Q: What does optB88-vdW give for Hf6Al3CN2 (C2/m, No. 12)?
A: The density of electronic states g(E) within roughly 0.4 eV on either side of the Fermi level is 0.320 states/eV per atom.

Q: What does HSE06 hybrid DFT give for triclinic CaGe2O5 (-1% equibiaxial strain in (100))?
A: The computed band gap is 4.8 eV.

Task: estimate the CHGNet 0.3.0 (machine-learned potential) result for Ti2AlN (P63/mmc) (+1% biaxial strain in the (0001) plane) (remark: without LO-TO splitting).
Answer: maximum zone-center phonon frequency (no LO-TO splitting) 411 cm^-1

Q: What does GGA-PBEsol give for Ti2HgBr4 (C2/m, No. 12)?
A: The K0 is 15 GPa.

Task: estimate the SevenNet-l3i5 (machine-learned potential) result for YCuSnS3 (P21/m, No. 11).
Answer: min. optical phonon freq. at Γ (imag. as negative) 43.77 cm^-1

Task: estimate the HSEsol result for Pd5GaP (P4/mmm, No. 123).
Answer: cell volume per atom 14 Å³/atom

In experiments on TaRu (P4/mmm), the volume is 15.79 Å³/atom (diffraction).
Task: estimate the LAK result for TaRu (P4/nmm, No. 129).
Answer: cell volume per atom 17 Å³/atom

Q: What does HSE06 hybrid DFT give for Ba2CoAgC (P4/mmm, No. 123) (under 3 GPa)?
A: The cell volume per atom is 24 Å³/atom.

Q: What does GGA-PBEsol give for LuScAu2O6 (P2/m, No. 10)?
A: The cell volume per atom is 13 Å³/atom.

Task: estimate the MACE-MPA-0 (machine-learned potential) result for Ru2Ga3 (I4/mmm, No. 139).
Answer: min. optical phonon freq. at Γ (imag. as negative) 96.34 cm^-1

Q: What does r2SCAN+D3(BJ) give for Ca3Ta2O8 (R-3m) (remark: doubtful: it includes the strain energy of another functional's geometry)?
A: The formation energy from the elements is -3.2 eV atom⁻¹.

Task: estimate the rVV10 result for ZnN6 (P21/c, No. 14) (+2% (001) biaxial strain, out-of-plane dimension fixed).
Answer: energy difference ΔE with respect to the unstrained lattice 2.092 meV atom⁻¹ and average in-plane normal stress (+ tensile, − compressive) 1.134 GPa

Task: estimate the r2SCAN meta-GGA result for D022 NbAl3 (I4/mmm) (-0.8% biaxial strain in the (110) plane).
Answer: cell volume per atom 16 Å³/atom

Task: estimate the r2SCAN meta-GGA result for TiAuAl (P63/mmc).
Answer: cell volume per atom 16 Å³/atom

As measured, GeS2 (I-42d) has a volume of 22.88 Å³/atom (diffraction).
Task: estimate the r2SCAN+rVV10 result for GeS2 (P42/nmc, No. 137).
Answer: cell volume per atom 22 Å³/atom

Task: estimate the TPSS result for LaZnIn2 (P4/mmm, No. 123) (remark: doubtful: it includes the strain energy of another functional's geometry).
Answer: formation energy from the elements -0.4 eV atom⁻¹